{"formula": "ZrHfN2", "sg": "C2/m", "xc": "PET-OMAD-S (machine-learned potential)", "min. optical phonon freq. at Γ (imag. as negative) [cm-1]": 125.1}
{"formula": "LaYO3", "sg": "C2/m", "case": "(001) surface, 22.9 Å film", "xc": "DFT (LDA)", "E_vac − E_CBM [eV]": 1.74}
{"formula": "Ga3InN4", "sg": "P3m1", "xc": "PBE0", "calculated largest energy gap near the Fermi level [eV]": 2.575, "calculated energy gap between occupied and unoccupied states [eV]": 2.575, "experimental value": "Ga3InN4 (alloy, P63mc): band gap = 2.55 eV (film, 105 nm, 295 K, optical transmission)"}
{"formula": "ZnNaAs", "sg": "P4/nmm", "case": "Va_Zn⁰ center, under +2.25% of biaxial strain in the (001) plane, 24-atom cell", "xc": "DFT-PBEsol", "remark": "doubtful", "total spin magnetic moment of the cell [μ_B]": 0.400, "maximum spin magnetic moment on a single atom [μ_B]": 0.033}
{"formula": "Ag4SrSb2", "sg": "R-3m", "case": "Cd_Ag center (14-fold site), 6.25% Cd", "xc": "DFT-r2SCAN", "unit-cell edge length a [Å]": 4.744, "c [Å]": 25.50, "average nearest-neighbor distance at the 14-coordinate dopant site [Å]": 3.199, "volume change per atom [%]": 0.376}
{"formula": "Cd2MgSeTe2(11-20) surface", "sg": "P3m1", "case": "8.9 Å film", "xc": "revTPSS", "ionization energy [eV]": 5.59}
{"formula": "TaAlN2O(010) surface", "sg": "Cc", "case": "9.2 Å film", "xc": "vdW-DF-cx", "E_vac − E_CBM [eV]": 3.57}
{"formula": "GeC7", "sg": "P-43m", "xc": "HSE06@PBE", "calculated largest energy gap near the Fermi level [eV]": 3.460, "calculated energy gap between occupied and unoccupied states [eV]": 3.460}
{"formula": "Sn2SiGe", "sg": "Imm2", "xc": "SevenNet-0 (machine-learned potential)", "atomic volume [Å³ per atom]": 28.8}
{"formula": "Cd4Te3Se", "sg": "P-43m", "xc": "DFT-r2SCAN", "highest Gamma-point phonon wavenumber of the calculated cell [cm-1]": 161.4, "energy relative to the composition-weighted average of CdTe and CdSe in their F-43m forms [meV per atom]": 10.86}
{"formula": "AuK3Si3Ge", "sg": "Pmn21", "xc": "optB88-vdW", "remark": "doubtful: it includes the strain energy of another functional's geometry", "E_form [eV per atom]": -0.20}
{"formula": "beta-GaSe", "sg": "P63/mmc", "xc": "LDA (VWN)", "effective mass of electrons [m_0]": 0.09, "experimental value": "electron mass = 0.5 m_e (hexagonal, in the basal plane)"}